First-principles data

In2BSb3 (Imm2), +2.4% uniaxial strain along [001] by DFT (r2SCAN) -> electronic density of states near the Fermi level (within about 0.2 eV) 0.047 states/eV per atom, strain-induced change in total energy 3.381 meV per atom, uniaxial normal stress (compression negative) 1.629 GPa
tungsten(VI) oxide (#221), -0.75% (110) biaxial strain by DFT (PBEsol) -> theoretical minimum direct energy gap 1.544 eV; vs experiment: unstrained WO3 (P21/c): smallest direct gap 3.5 eV (direct optical gap, photoelectrochemical)
Cd₂HgZnS₄ (#156), -0.8% (0001) biaxial strain by DFT (r2SCAN) -> a-axis length 4.035 Å, lattice parameter c 13.54 Å, density ρ 5.382 g/cm^3, average nearest-neighbor distance ⟨d_NN⟩ 2.463 Å, shortest Cd–neighbor distance in the first coordination shell 2.519 Å, distance from cadmium to the furthest atom in its first coordination sphere 2.528 Å
HgZnSe2 (P3m1) by optB88-vdW -> V/N 26.5 Å^3/atom
Zn2InSc3O8 (R-3m) by DFT-LDA (remark: doubtful) -> harmonic average of the effective mass of holes over crystal directions 0.939 m_0
barium sulphide (#194), +2.4% uniaxial strain parallel to [11̄00] by PET-OMat-S (machine-learned potential) (remark: without LO-TO splitting) -> maximum zone-center phonon frequency (no LO-TO splitting) 221 cm^-1; vs experiment: unstrained BaS (Fm-3m): highest zone-centre phonon 150 cm⁻¹ (infrared reflection TO mode)
ordered Hf₀.₅Zr₀.₅N (#187), -0.5% uniaxial strain parallel to [11̄00] by DFT (PBE) -> a-axis length 3.163 Å, lattice parameter c 5.476 Å, density ρ 10.39 g/cm^3, average nearest-neighbor distance ⟨d_NN⟩ 2.273 Å, shortest N–neighbor distance in the first coordination shell 2.267 Å, distance from nitrogen to the furthest atom in its first coordination sphere 2.299 Å
ordered W₀.₇₅Mo₀.₂₅O₃ (#148) by PET-OMAD-S (machine-learned potential) -> V/N 13.7 Å^3/atom